Computed values

Compound, Symmetry, Case, observed, Theory, Remark, Volume [Å³ per atom]
ordered Sn1.5Si1.5C, #156, -, -, PBEsol, -, 18
Ni3In2Se2 shandite, -, -, -, PBEsol, -, 17
Zr3Ir2RhIn3, #189, -, -, PET-MAD-S 1.6 (machine-learned potential), -, 19
TaNb3Fe8, R3m, no spin, -, rVV10, -, 13
Rb4O8ICl3, #44, +2% uniaxial strain along [010], -, r2SCAN, -, 21
NbW8, #139, -, -, PBEsol, -, 16
PtSi2, #12, -, -, r2SCAN, -, 16
ZrPt6Cu, #123, at 4 GPa, -, PET-MAD-S 1.6 (machine-learned potential), -, 15
MnAl2Ge, #63, no spin, -, r2SCAN, -, 14
CdSnTe2, #123, -, -, r2SCAN, -, 30
LaNi2Al2, #129, -, -, SevenNet-0 (machine-learned potential), -, 18
zinc blende CdSe, #216, -, CdSe (P63mc): volume 28.05 Å³/atom (diffraction), PBEsol, -, 28
ordered Mg3Si0.5Ge1.5, #71, -, -, r2SCAN, -, 19
Mg3LiHg2, #123, -, -, WC, -, 19
ordered Mg0.4Zn0.6O, #44, -4.5% biaxial strain in the (001) plane, -, r2SCAN, -, 11
CuPo, #216, -, -, PET-MAD-S 1.6 (machine-learned potential), -, 27
Ta2Pt2AlIn, #115, -, -, HISS, -, 19
ordered Sn0.2Ge0.4Si0.4, #44, -, -, r2SCAN, -, 24
Ba2TcSe4, #139, -, -, r2SCAN, -, 28
CaSe2, Pna21, -, -, PBEsol, -, 25
Fe2Mn3Pd4, C2/m, -, -, PET-OMat-S (machine-learned potential), not the ground state, 14
Sr2HgAsSb, #36, +1% biaxial strain in the (001) plane, -, HSE06, -, 32
Pd8CoCuIn6, I4/mmm, -, -, SevenNet-l3i5 (machine-learned potential), -, 17
Rb2I3BrF2, #25, -, -, PBEsol, -, 33